{"formula": "Zr5Te4", "sg": "I4/m", "case": "Ta incorporated on the Zr sublattice (12-fold site), 10% Ta", "xc": "GGA-PBEsol", "density of states within about 0.4 eV of the Fermi energy [states/eV per atom]": 0.542}
{"formula": "(10-10)-oriented LuPtSn surface", "sg": "P-62m", "case": "6.4 Å film", "xc": "PET-OMat-S (machine-learned potential)", "surface energy σ [J m-2]": 1.2}
{"formula": "Sc3GaO", "case": "film, in (110) orientation,, about 13 Å thick (on the ordered crystal's own axes), with Bi for the outermost Sc", "xc": "BEEF-vdW", "density of states within about 0.2 eV of the Fermi energy [states/eV per atom]": 0.458}
{"formula": "Na5HCl4", "sg": "I4/mmm", "case": "neutral vacancy on the Na sublattice (next to 2 Cl and 4 H), 30-atom cell", "xc": "GGA-PBEsol", "cell spin magnetic moment [μ_B]": 1, "maximum site-projected spin moment [μ_B]": 0.856}
{"formula": "Ba3Sc2Cu2O5S2", "sg": "I4/mmm", "case": "neutral vacancy on the O sublattice (site 1 of 2), 28-atom cell, from the pure elements", "xc": "MACE-MPA-0 (machine-learned potential)", "energy of formation [eV]": 6.5}
{"formula": "NiAg7Al8", "sg": "Pm-3m", "xc": "PET-OMat-S (machine-learned potential)", "ΔH_f [eV/atom]": 0.0}
{"formula": "lanthanum sesquisulfide", "sg": "R-3c", "xc": "B3LYP", "average volume per atom [Å3/atom]": 31, "experiment": "La2S3 (Pnma): volume 25.78 Å³/atom (diffraction)"}
{"formula": "(110)-oriented TaW5 surface", "sg": "C2/m", "case": "9.0 Å film", "xc": "GGA-PBEsol", "surface energy σ [J m-2]": 4.1}
{"formula": "(11-20)-oriented RbNaHg2Br6 surface", "sg": "R-3", "case": "10.7 Å film", "xc": "r2SCAN+D3(BJ)", "surface energy σ [J m-2]": 0.2}
{"formula": "Ti2NbRu6Al3", "sg": "P-3m1", "case": "neutral Nb antisite on the Ru site (next to 4 Al, 3 Nb and 1 Ti), 36-atom cell", "xc": "HSE", "density of states within about 0.4 eV of the Fermi energy [states/eV per atom]": 0.383}
{"formula": "InGaAlP3", "sg": "Pm", "case": "Si substituting for Ga (site 1 of 2), 1 in 4", "xc": "HSE", "computed width of the largest electronic gap close to E_F [eV]": 1.560, "computed energy of the lowest unoccupied state relative to the highest occupied state [eV]": 0.000}
{"formula": "(110)-oriented Nb5Pt4Cu surface", "sg": "P4/mmm", "case": "3.9 Å film", "xc": "HSE", "computed E_g [eV]": 0.0}